With DFT (PBEsol), we obtain for tetragonal Ba₂BiVN₄ (P4mm) a V/N of 17.6 Å3/atom.

With SevenNet-0+D3(BJ) (machine-learned potential), we obtain for C28F14O6 (P21/c) a V/N of 13.4 Å3/atom.

Calculations on tetragonal ZrCoZn₅ (P4/mmm) with DFT (PBEsol) yield a V/N of 15.3 Å3/atom.

With r2SCAN-L, we obtain for tetragonal AlPd₆Te (P4/mmm) a V/N of 15.9 Å3/atom.

With hybrid DFT (HSE06), we obtain for Y2ScInN4 (Pmm2) a V/N of 13.2 Å3/atom.

With DFT (PBEsol), we obtain for tetragonal CrPt₂Cu (P4/mmm) a V/N of 13.3 Å3/atom.

With HSE06+D3(BJ), we obtain for rhombohedral CdI₂ (R3̄m) a V/N of 34.1 Å3/atom. In the lab, CdI2 (P3m1) shows a volume of 35.47 Å³/atom (diffraction).

Calculations on tetragonal Y₂Zn₂Tl (P4/mbm) with DFT (PBEsol) yield a V/N of 22.1 Å3/atom.

Calculations on Pb5SnSe6 (P-3m1) with DFT (r2SCAN) yield a V/N of 29.1 Å3/atom.

With DFT (PBEsol), we obtain for orthorhombic Sr₄Ga₃Si (Pmm2) a V/N of 29.5 Å3/atom.

With DFT (r2SCAN), we obtain for Pb2MgCdSn2Se6 (C2) (-1.5% biaxial strain in the (010) plane) a V/N of 25.9 Å3/atom.

Calculations on C10H8Br2Fe (P21) (at 4 GPa) with HSE06+D3(BJ) yield a V/N of 9.5 Å3/atom. Experimentally, C10H8Br2Fe (P21) at ambient pressure has a volume of 11.53 Å³/atom (100 K, diffraction).

With PET-MAD-S 1.6 (machine-learned potential), we obtain for hexagonal LaGa₂ (P6/mmm) (-1.2% isotropic strain within the (112̄0) plane) a V/N of 23.2 Å3/atom. When unstrained LaGa2 (P6/mmm) is measured, the volume is 23.79 Å³/atom (diffraction).

Calculations on HfSn4Se10 (P-3m1) (-4.5% uniaxial strain along [1-100]) with rev-vdW-DF2 yield a V/N of 25.6 Å3/atom.

With DFT (r2SCAN), we obtain for antifluorite Rb2O (Fm-3m) a V/N of 25.6 Å3/atom. In the lab, Rb2O (Fm-3m) shows a volume of 25.52 Å³/atom (diffraction).

Calculations on rhombohedral NaCdI₃ (R3̄) (-2% isotropic strain within the (0001) plane) with DFT (r2SCAN) yield a V/N of 35.9 Å3/atom.